Computed values

| formula | space group | system | method | result | observed |
|---|---|---|---|---|---|
| Pb3 Se1 Te2 | P-3m1, trigonal | - | hybrid DFT (HSE06) | computed lowest direct bandgap 1.072 eV | - |
| Ba1 Mo1 O4 | Cmcm, orthorhombic | - | evGW@r2SCAN | computed lowest direct bandgap 7.443 eV | Ba1 Mo1 O4 (I41/a): band gap = 4.43 eV (Urbach fit of absorption edge) |
| Cd1 Pb4 S1 Te4 | R-3m, rhombohedral | at a pressure of 4 GPa | DFT-LDA | computed lowest direct bandgap 0.495 eV | - |
| IrPS | P213 | +3.6% uniaxial strain along [001], other dimensions held | evGW0@r2SCAN | computed lowest direct bandgap 2.866 eV | - |
| Au1 Ba2 P1 | Fm-3m, cubic | - | hybrid DFT (HSE06) | computed lowest direct bandgap 1.326 eV | - |
| zinc-blende CdSe | F-43m | +3% uniaxial strain along [110], other dimensions held | optB86b-vdW | computed lowest direct bandgap 0.322 eV | unstrained CdSe (zincblende, F-43m): band gap = 1.7 eV (300 K) |
| spinel Mg2SiO4 | - | - | HSE12 | computed lowest direct bandgap 7.547 eV | Mg2SiO4 (forsterite, Pnma): band gap = 8.8 eV |
| Na2Ga2OSe3 | C2 | -1% uniaxial strain along [010] | HISS+SOC | computed lowest direct bandgap 3.449 eV | - |
| Bi2 Ca1 Mg3 N6 | P1, triclinic | - | DFT-LDA | computed lowest direct bandgap 0.659 eV | - |
| As2 Ca1 Cd1 Rb2 | P-4m2, tetragonal | - | hybrid DFT (HSE06) | computed lowest direct bandgap 1.316 eV | - |
| Ba3Ga2O6 | I4/mmm | - | hybrid DFT (HSE06) | computed lowest direct bandgap 2.941 eV; hole effective mass (harmonic mean over directions) 1.163 m_0 | - |
| Cd2 S2 Te3 Zn3 | R3m, rhombohedral | - | DD-r2SCANH | computed lowest direct bandgap 1.237 eV | - |
| Hg2 Mg2 Se3 Te1 | P3m1, trigonal | (0001)-plane biaxial strain: +2% | DFT (r2SCAN) | computed lowest direct bandgap 0.379 eV | - |
| Ge2 Si3 Sn1 | I-4m2, tetragonal | +2.4% uniaxial strain parallel to [001] | LDA (VWN) | computed lowest direct bandgap 0.192 eV | - |
| Cd2 Mg1 O3 S1 Zn1 | Pm, monoclinic | +1.6% axial strain along [010] at fixed cross-section | HSE12s | computed lowest direct bandgap 1.959 eV; energy relative to the unstrained structure 1.789 meV per atom; σ_uniaxial (tensile > 0) 2.266 GPa | - |
| Cd5 Hg1 Te6 | P3m1, trigonal | - | hybrid DFT (HSE06) | computed lowest direct bandgap 1.071 eV; hole effective mass (harmonic mean over directions) 0.225 m_0 | - |